{"formula": "K4HI3", "sg": "#123", "xc": "PBE+D3", "elastic constant C33 [GPa]": 31.74, "elastic constant C44 [GPa]": 3.29}
{"formula": "SiSn", "sg": "#164", "xc": "DFT (PBE)", "elastic constant C33 [GPa]": 107.8, "elastic constant C44 [GPa]": 23.73}
{"formula": "SnSb2Se2Te2", "sg": "R-3m", "xc": "DFT-LDA", "elastic constant C33 [GPa]": 76.60, "elastic constant C44 [GPa]": 43.66, "ν_H": 0.326, "speed of sound (longitudinal, polycrystalline) [km/s]": 3.636, "transverse acoustic velocity v_T in polycrystalline form [km/s]": 1.849, "Debye temperature from elastic constants [K]": 204.7}
{"formula": "SrKBr3", "sg": "#127", "xc": "DFT (PBE)", "elastic constant C33 [GPa]": 47.51, "elastic constant C44 [GPa]": 5.86, "ν_H": 0.322}
{"formula": "GaInNAs", "sg": "#160", "xc": "DFT-LDA", "elastic constant C33 [GPa]": 168.5, "elastic constant C44 [GPa]": 21.12}
{"formula": "Li2SnMoO6", "sg": "R-3", "xc": "PBEsol+U", "elastic constant C33 [GPa]": 210.0, "elastic constant C44 [GPa]": 88.57}
{"formula": "In2GaP2As", "sg": "P3m1", "xc": "r2SCAN meta-GGA", "elastic constant C33 [GPa]": 140.2, "elastic constant C44 [GPa]": 33.23, "ν_H": 0.269, "theoretical Vickers hardness (H_v, empirical model) [GPa]": 5.736, "speed of sound (longitudinal, polycrystalline) [km/s]": 4.962, "transverse acoustic velocity v_T in polycrystalline form [km/s]": 2.790}
{"formula": "WNbS3Se", "sg": "#156", "xc": "GFN1-xTB (tight binding)", "elastic constant C33 [GPa]": 91.54, "elastic constant C44 [GPa]": 3.90}
{"formula": "Sc2AlN3", "sg": "P4/mmm", "xc": "r2SCAN meta-GGA", "elastic constant C33 [GPa]": 414.6, "elastic constant C44 [GPa]": 200.1, "ν_H": 0.188, "speed of sound (longitudinal, polycrystalline) [km/s]": 10.42, "transverse acoustic velocity v_T in polycrystalline form [km/s]": 6.458, "Debye temperature from elastic constants [K]": 968.5}
{"formula": "Ge3Si", "sg": "P-4m2", "xc": "DFT (PBE)", "elastic constant C33 [GPa]": 117.0, "elastic constant C44 [GPa]": 61.76, "ν_H": 0.194, "theoretical Vickers hardness (H_v, empirical model) [GPa]": 7.681, "speed of sound (longitudinal, polycrystalline) [km/s]": 5.476, "transverse acoustic velocity v_T in polycrystalline form [km/s]": 3.373}
{"formula": "CsRbCl2", "sg": "P4/mmm", "xc": "PBE+D3(BJ)", "elastic constant C33 [GPa]": 40.02, "elastic constant C44 [GPa]": 8.29, "ν_H": 0.252, "speed of sound (longitudinal, polycrystalline) [km/s]": 3.013, "transverse acoustic velocity v_T in polycrystalline form [km/s]": 1.736, "Debye temperature from elastic constants [K]": 178.2}
{"formula": "CdPb2Se3", "sg": "#164", "xc": "DFT (PBE)", "elastic constant C33 [GPa]": 74.07, "elastic constant C44 [GPa]": 23.65, "ν_H": 0.327, "speed of sound (longitudinal, polycrystalline) [km/s]": 3.196, "transverse acoustic velocity v_T in polycrystalline form [km/s]": 1.622, "Debye temperature from elastic constants [K]": 178.7}
{"formula": "GaInSe2", "sg": "#186", "xc": "DFT-LDA", "elastic constant C33 [GPa]": 55.13, "elastic constant C44 [GPa]": 11.00, "ν_H": 0.290}
{"formula": "Ba2CsPBr2", "sg": "#187", "xc": "DFT-LDA", "elastic constant C33 [GPa]": 50.69, "elastic constant C44 [GPa]": 16.08, "ν_H": 0.300, "speed of sound (longitudinal, polycrystalline) [km/s]": 3.165, "transverse acoustic velocity v_T in polycrystalline form [km/s]": 1.690, "Debye temperature from elastic constants [K]": 169.2}
{"formula": "trigonal tellurium", "sg": "#152", "xc": "r2SCAN+rVV10", "elastic constant C33 [GPa]": 71.89, "elastic constant C44 [GPa]": 32.53, "ν_H": 0.224, "speed of sound (longitudinal, polycrystalline) [km/s]": 2.706, "transverse acoustic velocity v_T in polycrystalline form [km/s]": 1.613, "Debye temperature from elastic constants [K]": 163.6, "experiment": "C33 71.7 GPa (single crystal), C44 30.94 GPa (single crystal), Poisson's ratio 0.33 (hexagonal), longitudinal speed of sound 2.61 km/s, transverse speed of sound 1.41 km/s (polycrystal, 98% dense, ultrasonic pulse-echo), Debye temperature 153 K (low temperature limit)"}
{"formula": "MoTiS4", "sg": "#187", "xc": "GFN1-xTB (tight binding)", "remark": "doubtful: it relaxed to a cell whose proportions differ from the given one's by over 8%", "elastic constant C33 [GPa]": 81.52, "elastic constant C44 [GPa]": 3.41, "ν_H": 0.349}
{"formula": "elemental sulfur", "sg": "#152", "xc": "DFT (PBE)", "elastic constant C33 [GPa]": 90.90, "elastic constant C44 [GPa]": 0.71, "ν_H": 0.253, "experiment": "S (amorphous, glassy): Poisson's ratio 0.379 (273 K)"}
{"formula": "HfSSe", "sg": "P3m1", "xc": "DFT-LDA", "elastic constant C33 [GPa]": 51.04, "elastic constant C44 [GPa]": 13.77}
{"formula": "Th2AlH4", "sg": "I4/mcm", "xc": "DFT (PBEsol)", "elastic constant C33 [GPa]": 212.1, "elastic constant C44 [GPa]": 66.85, "ν_H": 0.241, "speed of sound (longitudinal, polycrystalline) [km/s]": 4.637, "transverse acoustic velocity v_T in polycrystalline form [km/s]": 2.708, "Debye temperature from elastic constants [K]": 379.0}
{"formula": "HfTiC2", "sg": "P4/mmm", "xc": "DFT (PBEsol)", "elastic constant C33 [GPa]": 552.5, "elastic constant C44 [GPa]": 168.9, "⟨v_F⟩ [10⁵ m/s]": 5.176}
{"formula": "sodium bismuth tetrafluoride", "sg": "#166", "xc": "DFT-LDA", "elastic constant C33 [GPa]": 64.67, "elastic constant C44 [GPa]": 25.02, "ν_H": 0.294, "speed of sound (longitudinal, polycrystalline) [km/s]": 3.985, "transverse acoustic velocity v_T in polycrystalline form [km/s]": 2.153, "Debye temperature from elastic constants [K]": 296.4}
{"formula": "AlInScN3", "sg": "#156", "xc": "DFT-LDA", "elastic constant C33 [GPa]": 459.1, "elastic constant C44 [GPa]": 119.2, "ν_H": 0.252, "speed of sound (longitudinal, polycrystalline) [km/s]": 8.197, "transverse acoustic velocity v_T in polycrystalline form [km/s]": 4.721, "Debye temperature from elastic constants [K]": 713.4}
{"formula": "CdMgSSe", "sg": "P3m1", "xc": "DFT (PBE)", "elastic constant C33 [GPa]": 78.89, "elastic constant C44 [GPa]": 14.38, "ν_H": 0.348, "speed of sound (longitudinal, polycrystalline) [km/s]": 4.255, "transverse acoustic velocity v_T in polycrystalline form [km/s]": 2.057, "Debye temperature from elastic constants [K]": 231.2}
{"formula": "Ag2Na2SeTe", "sg": "#99", "xc": "PBE+D3", "elastic constant C33 [GPa]": 61.53, "elastic constant C44 [GPa]": 16.32, "ν_H": 0.309, "speed of sound (longitudinal, polycrystalline) [km/s]": 3.308, "transverse acoustic velocity v_T in polycrystalline form [km/s]": 1.739, "Debye temperature from elastic constants [K]": 202.4}